First-principles data

Crystal & Symmetry & System & experiment & Theory & Result \\
\hline
A15 Nb3Ga & Pm-3n & - & - & DFT-r2SCAN & energy of formation -0.23 eV/atom \\
CdBeGeSe4 & I-4 & temperature: 300, carriers: holes, doping: 19 & - & AMSET in r²SCAN with spin-orbit coupling & Seebeck coefficient with 10¹⁹ holes per cm³ at 300 K by AMSET 358 μV/K \\
InOCl (indium oxychloride) & Pmmn, No. 59 & - & - & DFT-HSE06 & calculated band gap 3.84 eV \\
NaVO3 & R3c & - & NaVO3 (C2/c): band gap = 3.1 eV (powder, 295 K, diffuse reflectance) & DFT-HSE06 & calculated least direct gap 3.68 eV \\
LN-type zinc metatitanate & - & gap: HSE06 & - & the Bethe-Salpeter equation (on r²SCAN's bands) & binding energy of the lowest singlet exciton by the Bethe-Salpeter equation 0.615 eV; height of the first bright exciton above the lowest singlet 101 meV; separation of the lowest singlet from the first that isn't dark 0.000 meV; total oscillator strength of the first bright exciton 1.25 per nm³; best-polarised oscillator strength of the first bright exciton 1.9 per nm³; height of the lowest singlet exciton above the lowest triplet 107.0 meV \\
Rb2LiRhBr6 & P-3m1 & - & - & r²SCAN+rVV10 & volume 28.8 Å³/atom \\
BaAu2P4 & Fddd, No. 70 & temperature: 300 & - & Boltzmann equation in PET-MAD, on a structure that the potential relaxed and DFT didn't & mean lattice thermal conductivity at 300 K by the Boltzmann equation in a learned potential 1.64 W/(m K); lattice thermal conductivity in its best direction at 300 K by the Boltzmann equation in a learned potential 2.43 W/(m K); lattice thermal conductivity in its worst direction at 300 K by the Boltzmann equation in a learned potential 0.41 W/(m K); ratio of the best direction's lattice thermal conductivity to the worst's at 300 K by the Boltzmann equation in a learned potential 5.98; mean lattice thermal conductivity with one isotope of each element at 300 K by the Boltzmann equation in a learned potential 1.64 W/(m K); mean width of the phonons, as a share of their frequency, at 300 K by the Boltzmann equation in a learned potential 2.3 % \\
CsLiF2 & C2/c & - & - & DFT-r2SCAN & density 4.17 g/cm³; energy above competing phases -5 meV/atom; cohesive energy 4.02 eV/atom \\
KMoO3 & Pm-3m, No. 221 & wavelength: 633, thickness: 10 & - & DFT-PBEsol & redness a* 70; yellowness b* -3; chroma C* 70; share of sunlight that a flat surface absorbs 38 %; transmittance of daylight through a film 10 nm thick 97 %; width of the hyperbolic range of photon energy 0.00 eV \\
ordered Ba0.25Ca0.75ZrO3 & R3, No. 146 & - & - & DFT-r2SCAN & net moment 0.00 μB/atom \\
PbSnS2 & P21 & - & - & r²SCAN+rVV10 & volume 25.7 Å³/atom \\
Y2Ag & I4/mmm, No. 139 & - & - & DFT-r2SCAN & energy of formation -0.19 eV/atom \\
WMo2Te2O15 & Cc, No. 9 & - & - & DFT-r2SCAN & energy of formation -1.65 eV/atom \\
wurtz-kesterite Li2ZnGeSe4 & - & - & volume = 23.15 Å³/atom (296 K, diffraction) & r²SCAN+rVV10 & volume 23.1 Å³/atom \\
K2CuSb & Cmcm, No. 63 & - & - & r²SCAN+rVV10 & volume 31.7 Å³/atom \\
Zn(OH)2 & P-3m1 & - & Zn(OH)2 (II (unstable)): formation enthalpy = -153.1 kcal/mol (298 K) & r²SCAN+D4 & energy of formation -1.28 eV/atom \\
SrAlSi3 & I4mm & - & - & r²SCAN, from the optical spectrum & plasma energy of the free electrons 6.60 eV \\
NSF3 & P6_3mc, No. 186 & - & - & DFT-HSE06 & calculated least direct gap 6.49 eV \\
CaBi2Br2 & R-3m & - & - & r²SCAN+rVV10 & mean electron mass 0.08 m_e \\
BiTe & Fm-3m & - & BiTe (tsumoite, hexagonal, P-3m1): density = 8.16 g/cm³ & r²SCAN+rVV10 & density 8.40 g/cm³; cohesive energy 2.60 eV/atom; states at Fermi level 0.703 per eV per atom \\
SrAg2Ge2 & I4/mmm & - & - & DFT-r2SCAN & energy of formation -0.36 eV/atom \\
2H-LiNbS2 & P63/mmc & - & - & r²SCAN+D4 & density 4.34 g/cm³; energy above competing phases -66 meV/atom \\
Rb2MgGeBr6 & P2_1/c, No. 14 & - & - & r²SCAN+rVV10 & density 4.11 g/cm³; energy above competing phases 7 meV/atom; cohesive energy 3.16 eV/atom \\
Li2AgPb & Fm-3m, No. 225 & - & - & DFT-PBE & energy of formation -0.26 eV/atom \\